Simulation summary

Co2ZnGe2 (P-3m1); HSE; compression modulus: 162 GPa
orthorhombic In₆PSb₅ (C222), at p = 2 GPa; HSE; computed band-gap energy: 0.57 eV
AuCuZn2 (Pmmn); PET-OMat-S (machine-learned potential); volume: 14.6 Å^3/atom; vs expt.: AuCuZn2 (Fm-3m): volume 14.38 Å³/atom (diffraction)
tetragonal BeCu₂I₄ (I-42m); r2SCANh; computed band-gap energy: 3.56 eV
cubic F₆InK₂Na (Fm-3m); HSE; volume: 16.0 Å^3/atom
orthorhombic Ge₂N₂O (Cmc2₁), +3% [010] uniaxial strain; r²SCAN (remark: without LO-TO splitting); highest Γ-point phonon frequency: 914 cm-1
orthorhombic ordered Hf₀.₅Ti₀.₅Zn₂ (Pmmm); GGA-PBEsol; formation energy per atom: -0.22 eV per atom
tetragonal ordered FrNaTe₀.₇₅Se₀.₂₅ (I4mm), +1% [110] uniaxial strain; GGA-PBEsol; strain-induced change in total energy: 0.284 meV per atom; tension-positive uniaxial stress: 0.233 GPa
tetragonal BaInLa₂N (P4/mmm); GGA-PBEsol (remark: without LO-TO splitting); highest Γ-point phonon frequency: 260 cm-1
monoclinic Al₂AsB₂PSb₂ (C2); PET-OMAD-S (machine-learned potential); lowest zone-centre optic mode frequency (negative when imaginary): 100.7 cm-1
ZnY2Sc (P4/mmm); GGA-PBEsol (remark: without LO-TO splitting); highest Γ-point phonon frequency: 177 cm-1
cubic NiTi₂W (Fm-3m), +1% [001] uniaxial strain; r²SCAN; ρ: 9.637 g/cm^3; mean distance to the closest neighbouring atom: 2.665 Å; d_min(Ti–first shell): 2.665 Å; longest Ti–neighbour distance in the first coordination sphere: 2.665 Å; mean transverse normal strain: -0.288 %
trigonal ordered Mg₀.₂₅Cd₀.₂₅Hg₀.₅Te (P3m1); r2SCAN+SOC; volume: 34.9 Å^3/atom
tetragonal ordered AlP₀.₇₅As₀.₂₅ (I-42m); PET-OMat-S (machine-learned potential) (remark: without LO-TO splitting); highest Γ-point phonon frequency: 421 cm-1
trigonal MoSe₃Te₃Zr₂ (P3m1); r2SCAN+rVV10; compression modulus: 33 GPa
Pd2Ni2GeSi (P4mm); WC; volume: 13.0 Å^3/atom
monoclinic AgAl₂Cu₂ (Cm); LDA; computed band-gap energy: 0.00 eV
NbO2 (P63/mmc); HSE06+D3(BJ); DOS near E_F (about ±0.4 eV): 0.551 states/eV per atom
cubic BaFeO3 (Pm-3m), +2.4% biaxial strain in the (111) plane; HISS; volume: 12.6 Å^3/atom; vs expt.: unstrained BaFeO3 (R3m): volume 13.08 Å³/atom (293 K, diffraction)
orthorhombic MgSe₆Zn₅ (Pmm2); r²SCAN; lowest zone-centre optic mode frequency (negative when imaginary): 44.02 cm-1; mean κ_lat (T = 300 K): 12.77 W/(m K); direction-averaged lattice contribution to the thermal conductivity at 300 K with every element isotopically pure: 13.34 W/(m K)
monoclinic BeCdHgTe₃ (Cm); GGA-PBEsol; polycrystalline transverse sound velocity: 1.717 km/s; Debye temperature from elastic constants: 185.0 K
monoclinic Cu₂S₃Si, +3% (001) biaxial strain, out-of-plane dimension fixed; GGA-PBEsol; lowest zone-centre optic mode frequency (negative when imaginary): 64.89 cm-1
rhombohedral Al₂Ga₃N₃Sb₂ (R3m); PET-OMAD-S (machine-learned potential) (remark: without LO-TO splitting); highest Γ-point phonon frequency: 710 cm-1
rhombohedral P₄SSc₄Zn (R3m); MACE-MPA-0 (machine-learned potential); elastic modulus C11: 79.74 GPa; elastic modulus C12: 59.85 GPa; elastic modulus C13: 49.95 GPa; elastic modulus C33: 104.2 GPa; elastic modulus C44: 4.96 GPa
hexagonal AgAsBa (P-6m2); GGA-PBEsol; volume: 26.8 Å^3/atom; vs expt.: AgAsBa (P63/mmc): volume 27.32 Å³/atom (diffraction)
LaPt (Cmcm); optB88-vdW (remark: doubtful: it includes the strain energy of another functional's geometry); formation energy per atom: -1.26 eV per atom; vs expt.: formation enthalpy -199 kJ/mol (298 K, high temperature calorimetry)
monoclinic P₂Pd (C2/c); r²SCAN; Debye temperature from elastic constants: 447.9 K
chalcopyrite Ga₀.₅Al₀.₅As; mBJ; computed band-gap energy: 2.17 eV
orthorhombic BaIn₂ (Imma), under biaxial strain of +1.5% in the (001) plane; HSE; volume: 33.2 Å^3/atom
tetragonal F₄KSc (P4/mmm); WC (remark: doubtful); average electron effective mass: 3.41 mₑ
tetragonal AsTa (I4₁md), +1.5% [001] uniaxial strain; SOGGA11; strain-induced change in total energy: 2.090 meV per atom; tension-positive uniaxial stress: 2.533 GPa
ScAu5 (P4/mmm); PET-OMAD-S (machine-learned potential); lowest zone-centre optic mode frequency (negative when imaginary): 56.27 cm-1